Calculated properties

V4Rh4Zn3In in I4mm by r2SCAN => density 9.085 g/cm³, mean distance to the nearest neighbour 2.596 Å, lattice constant a 4.250 Å, lattice constant c 18.75 Å, mean distance from Zn to its 14 nearest neighbours 2.871 Å, mean distance from In to its 14 nearest neighbours 2.894 Å
Ga3AlN4 in P3m1 by r2SCAN => calculated smallest direct gap 2.766 eV; vs observed: Ga3AlN4 (alloy, P63mc): band gap = 3.95 eV (film, 106 nm, 300 K, spectroscopic ellipsometry)
PbTe in P63/mmc, +2.4% biaxial strain in the (11-20) plane, other dimensions held by r2SCAN => calculated band gap 0.5 eV; vs observed: unstrained PbTe (phase not stated): band gap = 0.31 eV (298 K, direct, at L point)
GeSiTa2 in No. 65 by PBEsol (remark: without LO-TO splitting) => highest zone-center phonon 404 cm⁻¹
Al3As2In4Sb5 in No. 160 by OFR2 (remark: doubtful: it includes the strain energy of another functional's geometry) => formation energy -0.2 eV per atom
O2RbY in No. 166 by HSE06 => onset of strong absorption (10 per μm) 5.819 eV, reflectance at 589 nm 8.436 %, refractive index at 589 nm 1.819, extinction coefficient at 589 nm 0.000, refractive index at 193 nm 2.092, extinction coefficient at 193 nm 0.510
MoRh in No. 166 by r2SCAN => density 11.27 g/cm³, mean distance to the nearest neighbour 2.739 Å, lattice constant a 2.739 Å, lattice constant c 13.53 Å, shortest distance from Rh to another atom 2.739 Å
InKSi in No. 187 by GAM => elastic Debye temperature 243.1 K
C4Nb3Ta3 in No. 38 by mBEEF => calculated band gap 0.0 eV
AgAl2Co4Cu in No. 65 by EAM (force field) => lowest optical phonon at the zone centre (negative if imaginary) 71.38 cm⁻¹
MgN4SrTi2 in No. 99 by r2SCAN => hole mass (harmonic mean over directions) 0.451 m_e
BeCd2S4Zn in No. 160 by LDA => hole mass (harmonic mean over directions) 0.404 m_e